Computed values

[MACE-MPA-0 (machine-learned potential)] ScNb3C2P2 (P3m1): elastic constant C44 = 133.7 GPa, Poisson's ratio (Hill average) = 0.266, longitudinal speed of sound in a polycrystal = 7.554 km/s, transverse speed of sound in a polycrystal = 4.265 km/s, elastic Debye temperature = 586.6 K
[PET-OMAD-S (machine-learned potential)] vanadium gallium silicide V2GaSi (P6_3/mmc): elastic constant C44 = 144.8 GPa, Poisson's ratio (Hill average) = 0.267, longitudinal speed of sound in a polycrystal = 6.291 km/s, transverse speed of sound in a polycrystal = 3.548 km/s, elastic Debye temperature = 480.1 K
[DFT (PBEsol)] NbMnAs (P-62m) (remark: not the ground state; doubtful: the cell's symmetry or starting geometry may have kept it from a lower structure): elastic constant C44 = 127.1 GPa
[PET-OMat-S (machine-learned potential)] vanadium silicide VSi2 (I4/mmm): elastic constant C44 = 180.3 GPa, Poisson's ratio (Hill average) = 0.250 [experimental value: VSi2 (P6222): Poisson's ratio = 0.158 (single crystal, Hill average of measured single-crystal elastic constants)]
[SevenNet-l3i5+D3(BJ) (machine-learned potential)] Sc2SSe2 (R3m): elastic constant C44 = 13.11 GPa, Poisson's ratio (Hill average) = 0.301
[PET-OMAD-S (machine-learned potential)] rubidium strontium cadmium phosphide Rb2SrCdP2 (P-4m2): elastic constant C44 = 9.30 GPa, Poisson's ratio (Hill average) = 0.279, longitudinal speed of sound in a polycrystal = 3.293 km/s, transverse speed of sound in a polycrystal = 1.823 km/s, elastic Debye temperature = 193.6 K
[DFT (r2SCAN)] gadolinium titanium oxide Gd3TiO (P-4m2) (remark: doubtful): elastic constant C44 = 51.25 GPa, highest zone-centre vibration of the computed cell = 358.7 cm⁻¹, Poisson's ratio (Hill average) = 0.262, longitudinal speed of sound in a polycrystal = 4.004 km/s, transverse speed of sound in a polycrystal = 2.275 km/s, elastic Debye temperature = 265.7 K
[hybrid DFT (HSE06)] Mg-Sr compound MgSr (Pm-3m): elastic constant C44 = 19.03 GPa, longitudinal speed of sound in a polycrystal = 3.737 km/s, transverse speed of sound in a polycrystal = 2.135 km/s, elastic Debye temperature = 211.1 K
[PET-OMAD-S (machine-learned potential)] Nb4HgC2As (P-6m2): elastic constant C44 = 107.9 GPa, Poisson's ratio (Hill average) = 0.275, longitudinal speed of sound in a polycrystal = 5.644 km/s, transverse speed of sound in a polycrystal = 3.144 km/s, elastic Debye temperature = 425.5 K
[PET-OMat-S (machine-learned potential)] rubidium rhodium sulfide RbRhS2 (R-3m): elastic constant C44 = 30.92 GPa, Poisson's ratio (Hill average) = 0.271, longitudinal speed of sound in a polycrystal = 4.656 km/s, transverse speed of sound in a polycrystal = 2.608 km/s, elastic Debye temperature = 311.1 K
[DFT (PBEsol)] cobalt copper phosphide CoCuP (F-43m), keeping the CoCuAs lattice: elastic constant C44 = 52.68 GPa, largest spin moment on one atom = 0.000 μB, Poisson's ratio (Hill average) = 0.293, longitudinal speed of sound in a polycrystal = 5.025 km/s, transverse speed of sound in a polycrystal = 2.719 km/s, elastic Debye temperature = 378.8 K
[PET-OMat-S (machine-learned potential)] Ir4P4Se3S (R3): elastic constant C44 = 137.3 GPa, Poisson's ratio (Hill average) = 0.228, longitudinal speed of sound in a polycrystal = 5.841 km/s, transverse speed of sound in a polycrystal = 3.469 km/s, elastic Debye temperature = 450.2 K